Benchmark for Na2Ni(CN)4·3H2O (P-1)

Volume: calculated: r²SCAN+rVV10 11.5 Å³/atom; DFT (r2SCAN) 11.93 Å³/atom | expt.: 12.29 Å³/atom (30 K, diffraction); 12.15 Å³/atom (100 K, diffraction)